Computed values

## Fr4NaAg3S4 [No. 12], at 2 GPa
PBEsol results
volume: 30.8 Å^3/atom

## Hf3N2 [R-3c]
PBEsol results
volume: 13.5 Å^3/atom

## rutile TiO2 [P42/mnm]
vdW-DF results
remark: doubtful: it includes the strain energy of another functional's geometry
ΔHf: -3.24 eV per atom
expt.: formation enthalpy = -218 kcal/mol (rutile, 298 K)

## Ag3AsS4 [Pmn21], +1% biaxial strain in the (100) plane
PBEsol results
volume: 21.9 Å^3/atom
expt.: unstrained Ag3AsS4 (Pmn21): volume = 22.33 Å³/atom (diffraction)